Calculated properties

Within r²SCAN, CoGaNiRu (F-43m) is found to have a volume per atom of 12.2 Å^3/atom.
Within PET-MAD-S 1.6 (machine-learned potential), chalcopyrite CuAlS2 (I-42d) is found to have a volume per atom of 18.4 Å^3/atom. In experiments on CuAlS2 (I-42d), the volume is 18.38 Å³/atom (diffraction).
Within PET-MAD-S 1.6 (machine-learned potential), Cs2PdCdBr6 (I4/mmm) is found to have a volume per atom of 33.3 Å^3/atom.
Within r²SCAN, MgSnSe2 (C2/m) is found to have a volume per atom of 24.1 Å^3/atom.
mercuric telluride (HgTe) (P6<sub>3</sub>/mmc) (under an applied pressure of 4 GPa) was studied in r²SCAN, where its volume per atom equals 32.2 Å^3/atom. In experiments on HgTe (F-43m) at ambient pressure, the volume is 33.70 Å³/atom (diffraction).
AlInPt<sub>2</sub>Ta<sub>2</sub> (P-4m2) was studied in HISS, where its volume per atom equals 18.9 Å^3/atom.
Within PET-OMat-S (machine-learned potential), CGaLaScY (Pmmm) (+0.8% (001) biaxial strain) is found to have a volume per atom of 23.2 Å^3/atom.
F<sub>2</sub>O<sub>6</sub>Sb<sub>2</sub>Zr (P-3m1) was studied in SevenNet-0+D3(BJ) (machine-learned potential), where its volume per atom equals 14.8 Å^3/atom.
AgNbO<sub>4</sub>Zn (I-4) (+1.5% (001) biaxial strain) was studied in r²SCAN, where its volume per atom equals 16.6 Å^3/atom.
InMnRh<sub>2</sub> (P4/mmm) (ferromagnetic alignment) was studied in r²SCAN, where its volume per atom equals 15.4 Å^3/atom.
Within r²SCAN, Sn2Zn2SeTe3 (R-3m) is found to have a volume per atom of 26.3 Å^3/atom.
Mo<sub>2</sub>Se<sub>5</sub>Te<sub>3</sub>VW (Pm) (under an applied pressure of 3 GPa) was studied in r2SCAN+D3(BJ), where its volume per atom equals 21.0 Å^3/atom.
CaLa<sub>2</sub>O<sub>4</sub> (Fd-3m) was studied in MACE-MPA-0+D3(BJ) (machine-learned potential), where its volume per atom equals 18.5 Å^3/atom.
Within GGA-PBEsol, AlCu<sub>2</sub>InS<sub>2</sub>Se<sub>2</sub> (P1) (under an applied pressure of 1.5 GPa) is found to have a volume per atom of 20.6 Å^3/atom.
Within PET-OMAD-S (machine-learned potential), MoNb<sub>6</sub>Pd (Fmmm) is found to have a volume per atom of 16.9 Å^3/atom.
Ni<sub>2</sub>Si<sub>3</sub>W (Pmc2<sub>1</sub>) (+0.75% (100) biaxial strain) was studied in PET-OMAD-S (machine-learned potential), where its volume per atom equals 12.8 Å^3/atom.
Within GGA-PBEsol, CrPt4Ag3 (I4/mmm) is found to have a volume per atom of 15.2 Å^3/atom.
Within HSE06, copper aluminum telluride (CuAlTe<sub>2</sub>) (Ama2) is found to have a volume per atom of 27.7 Å^3/atom.
InSbSeTe2 (R3m) was studied in LDA, where its volume per atom equals 28.0 Å^3/atom.
Within SevenNet-l3i5 (machine-learned potential), Eu<sub>2</sub>N<sub>2</sub>O<sub>2</sub>Si (P-3m1) (under an applied pressure of 2 GPa) is found to have a volume per atom of 16.8 Å^3/atom.
Within EAM (force field), Mo<sub>4</sub>TaW<sub>5</sub> (P4/mmm) (+1.5% (001) biaxial strain) is found to have a volume per atom of 16.3 Å^3/atom.
Fe3GeO4 (I-42m) (at 1.5 GPa) was studied in HSE06 (remark: not the ground state), where its volume per atom equals 12.8 Å^3/atom.
AuCuF<sub>6</sub>K<sub>2</sub> (I4/mmm) was studied in PET-MAD-S 1.6 (machine-learned potential), where its volume per atom equals 15.5 Å^3/atom.
MnCo2Al5 (I4/mmm) was studied in PET-OMat-S (machine-learned potential), where its volume per atom equals 13.1 Å^3/atom.
C14H16Ag2N6O8 (P-1) (at 2 GPa) was studied in LDA, where its volume per atom equals 8.5 Å^3/atom. As measured, C14H16Ag2N6O8 (P-1) at ambient pressure has a volume of 10.18 Å³/atom (153 K, diffraction).
Within rev-vdW-DF2, HfSe<sub>6</sub>Ti<sub>2</sub> (P-31c) is found to have a volume per atom of 22.6 Å^3/atom.
Al<sub>7</sub>NSb<sub>6</sub> (I-4m2) was studied in MS0, where its volume per atom equals 25.8 Å^3/atom.
Within GGA-PBEsol, CuLaN<sub>3</sub> (R-3m) is found to have a volume per atom of 11.5 Å^3/atom.
Within PET-MAD-S 1.6 (machine-learned potential), CsLiZrF6 (P312) (-1.5% biaxial strain in the (0001) plane) is found to have a volume per atom of 18.2 Å^3/atom.
BaVCoP2 (I-4m2) (at 3 GPa) was studied in SevenNet-l3i5 (machine-learned potential), where its volume per atom equals 18.7 Å^3/atom.
Within MACE-MPA-0 (machine-learned potential), FeGeMn (Pmmn) (under an applied pressure of 4 GPa) is found to have a volume per atom of 13.0 Å^3/atom.
Li2CaAg2As2 (R-3m) (+1.5% uniaxial strain along [0001]) was studied in r²SCAN, where its volume per atom equals 19.0 Å^3/atom.